Calculated properties

| compound | symmetry | case | method | remark | result | experimental value |
|---|---|---|---|---|---|---|
| tetragonal Mn<sub>2</sub>AlZn | P4/mmm | - | LDA | - | orbital moment of the most magnetic element 0.038 μB | - |
| Ti4Rh4Bi3As | P-43m | - | r2SCAN | - | energy of formation -0.68 eV/atom | - |
| tetragonal Ru<sub>4</sub>Co<sub>5</sub> | I4/mmm | - | r2SCAN | - | elastic constant C13 175.8 GPa; elastic constant C33 343.6 GPa; elastic constant C44 162.1 GPa; largest spin moment on one atom 1.981 μB; Poisson's ratio (Hill average) 0.284; longitudinal speed of sound in a polycrystal 6.019 km/s | - |
| zinc-blende GaN | - | -2.4% uniaxial strain parallel to [110] | HSE06@PBE | - | theoretical smallest direct gap 2.979 eV | unstrained GaN (cubic, F-43m): band gap = 3.3 eV |
| pyrochlore-type Sc<sub>2</sub>Si<sub>2</sub>O<sub>7</sub> | - | - | PET-OMat-S (machine-learned potential) | without LO-TO splitting | top optical phonon 840 cm-1 | - |
| full-Heusler MnCo<sub>2</sub>Sn | - | (111) plane strained biaxially by +1.5% | r2SCAN | - | volume 13.5 Å³/atom | unstrained MnCo2Sn (Fm-3m): volume = 13.57 Å³/atom (diffraction) |
| In2TeSe | P63mc | - | HSE06+D3 | - | theoretical smallest direct gap 0.945 eV | - |
| trigonal HfTaSnTe<sub>6</sub> | P3m1 | +3% uniaxial strain parallel to [1-100] | rev-vdW-DF2 | - | volume 30.1 Å³/atom | - |
| orthorhombic Ti<sub>3</sub>HfC<sub>4</sub> | Cmmm | (001) plane strained biaxially by -1% | GFN1-xTB (tight binding) | - | volume 10.2 Å³/atom | - |
| cubic UPt<sub>4</sub>Cd | F-43m | - | PBEsol | not the ground state | density 17.81 g/cm³; mean distance to the nearest neighbour 2.796 Å; lattice constant a 7.499 Å; mean distance from the Cd site to its 16 nearest neighbours 3.143 Å | - |
| orthorhombic MgZnS<sub>2</sub> | Pmc2<sub>1</sub> | - | r2SCAN | - | volume 21.1 Å³/atom | - |
| monoclinic CoAl<sub>2</sub>Ge<sub>2</sub> | C2/m | lattice parameters set to CoAl<sub>2</sub>Si<sub>2</sub> values | PBEsol | - | density of states within about 0.2 eV of the Fermi level 0.269 states/eV per atom | - |
| Pb5SnSTeSe4 | Cm | - | r2SCAN | - | theoretical smallest direct gap 0.323 eV | - |
| rhombohedral Cs<sub>2</sub>FeSe<sub>2</sub>O<sub>6</sub> | R-3m | - | OFR2 | doubtful | hole mass (harmonic mean over directions) 8.479 m_e | - |
| rhombohedral IrPdGe<sub>2</sub>Si<sub>2</sub> | R-3m | - | r2SCAN | - | theoretical band gap 0.00 eV | - |
| trigonal Mo<sub>4</sub>SeTe<sub>7</sub> | P3m1 | - | vdW-DF2 | - | energy of formation -0.14 eV/atom | - |
| monoclinic Fe<sub>5</sub>Co<sub>2</sub> | C2/m | +1.5% uniaxial strain parallel to [010] | MACE-MPA-0 (machine-learned potential) | - | volume 11.8 Å³/atom | - |
| SnSeO | P31 | +1% biaxial strain in the (0001) plane | HSE06 | - | theoretical band gap 2.05 eV | - |
| hexagonal ScFeSb | P6<sub>3</sub>mc | - | WC | - | density of states within about 0.2 eV of the Fermi level 0.892 states/eV per atom; spin polarisation near the Fermi level -45.33 %; largest spin moment on one atom 1.448 μB; magnetocrystalline anisotropy (positive for an easy axis) 0.117 meV/atom; magnetocrystalline anisotropy per volume (positive for an easy axis) 1.062 MJ/m³; orbital moment of the most magnetic element 0.083 μB | - |
| hexagonal CoNi<sub>7</sub> | P-6m2 | - | PET-OMat-S (machine-learned potential) | without LO-TO splitting | top optical phonon 290 cm-1 | - |
| orthorhombic Ba<sub>5</sub>ZnCd<sub>5</sub> | Amm2 | (001) plane strained biaxially by -1% | r2SCAN | - | lattice constant a 11.44 Å; lattice constant b 6.220 Å; lattice constant c 10.88 Å; density 5.639 g/cm³; mean distance to the nearest neighbour 3.280 Å; shortest distance from Zn to its first shell of neighbours 2.840 Å | - |
| orthorhombic V<sub>2</sub>W<sub>3</sub>O<sub>12</sub> | Pbcn | - | HLE17 | - | largest spin moment on one atom 1.866 μB | - |
| cubic La<sub>3</sub>Cu<sub>4</sub>Ga<sub>4</sub> | I-43m | - | PET-OMat-S (machine-learned potential) | - | longitudinal speed of sound in a polycrystal 3.986 km/s; transverse speed of sound in a polycrystal 1.999 km/s; elastic Debye temperature 244.4 K | - |
| corundum-type Mg<sub>4</sub>Ta<sub>2</sub>O<sub>9</sub> | - | at a pressure of 6 GPa | PBEsol | - | volume 10.4 Å³/atom | Mg4Ta2O9 (P-3c1) at ambient pressure: volume = 10.82 Å³/atom (diffraction) |
| orthorhombic Rh<sub>3</sub>Al | Pmmn | - | r2SCAN | - | theoretical band gap 0.00 eV | - |
| rhombohedral BaLa<sub>2</sub>Ir | R-3m | (0001) plane strained biaxially by -1% | PET-OMat-S (machine-learned potential) | - | energy relative to the unstrained cell 1.448 meV/atom; mean in-plane stress, positive in tension -0.571 GPa | - |
| orthorhombic Y<sub>2</sub>ScZn<sub>6</sub>Al<sub>6</sub> | Fmmm | -1.2% uniaxial strain parallel to [001] | r2SCAN | - | volume 17.7 Å³/atom | - |
| monoclinic C<sub>5</sub>H<sub>4</sub>N<sub>2</sub>Se<sub>2</sub> | P2<sub>1</sub>/m | (010) plane strained biaxially by +2% | r2SCAN+rVV10 | - | volume 12.1 Å³/atom | - |
| monoclinic C<sub>12</sub>H<sub>16</sub>CdN<sub>2</sub>O<sub>8</sub> | C2/m | at a pressure of 6 GPa | rVV10 | - | hole mass (harmonic mean over directions) 2.356 m_e | - |
| tetragonal SrCaFeGeO<sub>6</sub> | I-4m2 | - | r2SCAN | - | density of states within about 0.4 eV of the Fermi level 0.069 states/eV per atom; spin polarisation near the Fermi level 70.80 %; largest spin moment on one atom 3.353 μB | - |
| orthorhombic Ga<sub>5</sub>ScN<sub>6</sub> | Pmm2 | lattice parameters set to Ga<sub>5</sub>AlN<sub>6</sub> values | DSH | - | theoretical band gap 3.98 eV | - |
| trigonal NbV<sub>2</sub>Se<sub>4</sub>Te<sub>2</sub> | P3m1 | ferromagnetic | LDA | doubtful: it includes the strain energy of another functional's geometry | energy of formation -0.57 eV/atom | - |